Computed values

Compound & Symmetry & Case & Theory & Remark & Result & experiment \\
\hline
Al4W5 & #164 & - & PET-OMAD-S (machine-learned potential) & - & frequency of the lowest Γ-point optical mode (negative values denote imaginary frequencies) 37.21 1/cm & - \\
CoPtNi2Si4 & #107 & - & PET-OMat-S (machine-learned potential) & - & polycrystalline shear modulus in the Voigt-Reuss-Hill approximation 51.45 GPa; VRH Young's modulus 138.9 GPa; C11 254.2 GPa; C12 137.1 GPa; C13 103.3 GPa; C33 207.6 GPa & - \\
NaCl3 & R-3m & +1% uniaxial strain along [1-100], other dimensions held & r²SCAN & - & electron effective mass m* 0.70 m0 & - \\
Mg3TaO4 & #65 & - & revTPSS & doubtful: it includes the strain energy of another functional's geometry & formation energy -2.20 eV/atom & - \\
Ca2HfS2Se2 & I4/mmm & - & r²SCAN & - & volume per atom 25.5 Å³ per atom & - \\
AgSe2O5 & #15 & - & SevenNet-l3i5+D3(BJ) (machine-learned potential) & - & polycrystalline shear modulus in the Voigt-Reuss-Hill approximation 11.27 GPa; VRH Young's modulus 28.43 GPa; Hill-averaged Poisson ratio 0.261 & - \\
MgTaRu2 & #225 & - & HSE & - & density of states within about 0.2 eV of the Fermi energy 0.515 states/eV per atom; ⟨v_F⟩ 5.653 10⁵ m/s & - \\
PbFe4As10O22 & #2 & (001) plane strained biaxially by +0.5% & rVV10 & not the ground state & volume per atom 15.2 Å³ per atom & unstrained PbFe4As10O22 (P-1): volume 15.02 Å³/atom (diffraction) \\
C12H8AuN5O3 & #5 & (001) plane strained biaxially by +0.75% & DFT-LDA & - & computed E_g^dir 1.122 eV & - \\
V3RhPt4 & #38 & - & r²SCAN & - & a 4.385 angstrom; b 5.408 angstrom; c-axis lattice parameter 9.545 angstrom; density 15.20 g/cm^3; mean NN distance 2.670 angstrom; shortest bond length from Pt to its first coordination sphere 2.661 angstrom & - \\
PtNi4 & #71 & - & r²SCAN & - & density of states within about 0.2 eV of the Fermi energy 1.210 states/eV per atom; spin polarisation near the Fermi level -73.76 %; largest local spin magnetic moment μ_spin 0.796 μB & - \\
K2CuAuCl6 & #139 & (001) plane strained biaxially by +1% & SevenNet-0 (machine-learned potential) & - & volume per atom 27.4 Å³ per atom & - \\